Calculated properties

At the r²SCAN+SOC level, Pd₅Cu₃ (P4/mmm) shows a mean atomic volume of 14 Å3/atom.
According to BEEF-vdW, SnTe₃ (P4/nmm) (P4/nmm before relaxation) has a mean atomic volume of 34 Å3/atom.
According to PET-MAD-S 1.6 (machine-learned potential), Hg₂SnS₂Te (I4/mmm) has a mean atomic volume of 25 Å3/atom.
According to OFR2, TiTaRu₃Al₃ (Pmm2) has a mean atomic volume of 15 Å3/atom.
At the SevenNet-l3i5 (machine-learned potential) level, CuZnAlSe3 (Cm) shows a mean atomic volume of 23 Å3/atom.
According to rev-vdW-DF2, WSe₃ (Pm3̄m) has a mean atomic volume of 30 Å3/atom.
According to rSCAN, LiICl₂ (P6₃/mmc) has a mean atomic volume of 27 Å3/atom.
According to PET-OMat-S (machine-learned potential), Co4Rh5Zn (P4/mmm) (-1% uniaxial strain along [100]) has a mean atomic volume of 13 Å3/atom.
At the TM level, Nb₂RuIrO₈ (Imm2) shows a mean atomic volume of 11 Å3/atom.
According to PBEsol, Zr2Mo2CN3 (Imm2) has a mean atomic volume of 11 Å3/atom.
According to HSE06+D3, Cl (Fmmm) has a mean atomic volume of 34 Å3/atom. In experiments on Cl (Cmce), the volume is 27.89 Å³/atom (55 K, diffraction).
According to r²SCAN+D3(BJ), 1T-NbSe₂ (P3̄m1) has a mean atomic volume of 22 Å3/atom. In the lab, NbSe2 (P-6m2) shows a volume of 22.24 Å³/atom (diffraction).
According to PBEsol, CsCrTe2 (R3m) (at 2 GPa) has a mean atomic volume of 30 Å3/atom.
According to SevenNet-l3i5+D3(BJ) (machine-learned potential), Rb₅RhTeO₂ (P4/mmm) has a mean atomic volume of 33 Å3/atom.
According to PET-MAD-S 1.6 (machine-learned potential), K4Au4SnGe (C2) has a mean atomic volume of 28 Å3/atom.
According to PBEsol, ZrRh₆Al (P4/mmm) has a mean atomic volume of 14 Å3/atom.
According to MACE-MPA-0 (machine-learned potential), Ta3W2Mo3 (Immm) (+0.8% uniaxial strain along [010]) has a mean atomic volume of 17 Å3/atom.
According to HSEsol, Nb₃Ag (Pm3̄n) has a mean atomic volume of 17 Å3/atom.
According to r²SCAN+rVV10, SiSbTe₃ (Cm) (Cm-ordered, unlike-pair fraction 63%) has a mean atomic volume of 30 Å3/atom.
At the PBEsol level, KLaHfTiO6 (F-43m) shows a mean atomic volume of 13 Å3/atom.
According to r2SCAN, BeSrCaFeO₆ (F4̄3m) has a mean atomic volume of 12 Å3/atom.
At the SevenNet-l3i5 (machine-learned potential) level, Y₂C₃N₆ (C2/m) (+2% strain applied along the [010] axis) shows a mean atomic volume of 13 Å3/atom.
At the vdW-DF-cx level, TlSe-type In₀.₅Ga₀.₅Te (I4/mcm) shows a mean atomic volume of 29 Å3/atom.
At the HISS level, NiFe₈Pt₃ (P2/m) shows a mean atomic volume of 14 Å3/atom.
At the PBEsol+D3(BJ) level, CaClI (C2/m) shows a mean atomic volume of 31 Å3/atom.
At the r2SCAN level, InAlB₂P₄ (P3m1) (biaxially strained by -4.5% in the (0001) plane) shows a mean atomic volume of 16 Å3/atom.
According to SevenNet-l3i5 (machine-learned potential), AsCu₃ (Pm3̄m) has a mean atomic volume of 13 Å3/atom. In the lab, AsCu3 (P-3c1) shows a volume of 13.48 Å³/atom (diffraction).
According to r2SCAN, CsAuS2O8 (P-1) has a mean atomic volume of 16 Å3/atom. As measured, CsAuS2O8 (P21/c) has a volume of 16.11 Å³/atom (diffraction).
At the PET-MAD-S 1.6+D3(BJ) (machine-learned potential) level, C2H8FN4O4P (Cc) (at 4.5 GPa) shows a mean atomic volume of 8 Å3/atom. In the lab, C2H8FN4O4P (Cc) at ambient pressure shows a volume of 9.40 Å³/atom (120 K, diffraction).
At the PET-OMAD-S (machine-learned potential) level, LiIn₂Se₃I (Cm) shows a mean atomic volume of 29 Å3/atom.
According to r2SCAN, NiCu₆ (C2/m) (+0.75% strain applied along the [010] axis) has a mean atomic volume of 11 Å3/atom.
According to r2SCAN, SiTe₂ (Pa3̄) (-0.8% strain applied along the [111] axis) has a mean atomic volume of 26 Å3/atom.